Simulation summary

Task: estimate the HSE03 result for Ba7Sr4Ca (P-3m1).
Answer: theoretical band-gap energy 0.00 eV

Q: What does r2SCAN+D3(BJ)-ATM give for the (100) surface plane of ZrPd7As2 (I4/mmm) (4.0-Å-thick slab)?
A: The theoretical band-gap energy is 0.00 eV.

Q: What does r2SCAN+D3(BJ) give for the (100) surface plane of GaAs (P42/mnm) (17.3-Å-thick slab)?
A: The theoretical band-gap energy is 1.33 eV.
In the lab, bulk GaAs (phase not stated) shows a band gap of 1.43 eV (E0 gap).

Q: What does TM give for GaAl5N5As (Cm)?
A: The theoretical band-gap energy is 0.00 eV.

Q: What does HISS give for the (10-10) surface plane of Zr6GeBi2 (P-62m) (13.2-Å-thick slab)?
A: The theoretical band-gap energy is 0.00 eV.

Q: What does GGA-PBEsol give for the (001) surface plane of LuNbO4 (C2/m) (13.5-Å-thick slab)?
A: The theoretical band-gap energy is 3.12 eV.

Q: What does optPBE-vdW give for CuSn2As3 (Cc)?
A: The theoretical band-gap energy is 0.00 eV.

Task: estimate the HSE result for the (010) surface plane of Al2AsSb (R-3m) (3.8-Å-thick slab) (remark: doubtful).
Answer: theoretical band-gap energy 0.23 eV

Q: What does HSE give for the (110) surface plane of Ag2GeS2Se (Cmc21) (18.0-Å-thick slab)?
A: The theoretical band-gap energy is 1.84 eV.

Task: estimate the DFT-LDA result for CaPdSn2 (Cmcm).
Answer: theoretical band-gap energy 0.00 eV

Task: estimate the HISS result for the (001) surface plane of ScGe2 (Cmcm) (9.4-Å-thick slab).
Answer: theoretical band-gap energy 0.00 eV
Experimentally, bulk ScGe2 (Cmcm) has a band gap of 0 eV (a metal, no gap).

Q: What does HSE give for the (100) surface plane of H2MnOCl2 (Pnma) (13.3-Å-thick slab)?
A: The theoretical band-gap energy is 4.71 eV.

Q: What does HSEsol give for ZrAu4 (I4/mmm)?
A: The theoretical band-gap energy is 0.00 eV.

Task: estimate the HSE06@PBE result for Bi4Se4I3Cl (Pm).
Answer: theoretical band-gap energy 2.17 eV

Task: estimate the GGA-PBEsol result for the (001) surface plane of Y2FeC2 (C2/m) (11.3-Å-thick slab).
Answer: theoretical band-gap energy 0.00 eV

Task: estimate the GGA-PBEsol result for the (11-20) surface plane of SrAu2AgZn2 (P-3m1) (4.5-Å-thick slab).
Answer: theoretical band-gap energy 0.00 eV

Task: estimate the HISS result for the (010) surface of Ba2CaTaO6 (C2/m) (11.9 Å film).
Answer: theoretical band-gap energy 0.00 eV

Task: estimate the optPBE-vdW result for the (110) surface plane of V3Mn2Co (P4/mmm) (8.1-Å-thick slab).
Answer: theoretical band-gap energy 0.00 eV

Q: What does SOGGA give for the (110) surface plane of Ga (Cmcm) (10.5-Å-thick slab)?
A: The theoretical band-gap energy is 0.00 eV.
When bulk Ga (Cmce) is measured, the band gap is 0 eV (a metal, no gap).

Task: estimate the DFT-LDA result for the (110) surface plane of RbAlS2 (Ama2) (13.1-Å-thick slab).
Answer: theoretical band-gap energy 2.50 eV

Q: What does HISS give for the (11-20) surface plane of CdGeTeO6 (P312) (5.1-Å-thick slab)?
A: The theoretical band-gap energy is 3.98 eV.

Task: estimate the HSE result for Ba4CoNi3Ga8 (Cm).
Answer: theoretical band-gap energy 0.00 eV

Q: What does r²SCAN give for the (110) surface plane of YRhSb (F-43m) (9.1-Å-thick slab)?
A: The theoretical band-gap energy is 0.00 eV.

Q: What does HSEsol give for the (110) surface plane of Ba3Mg4La (P4/mmm) (5.9-Å-thick slab)?
A: The theoretical band-gap energy is 0.00 eV.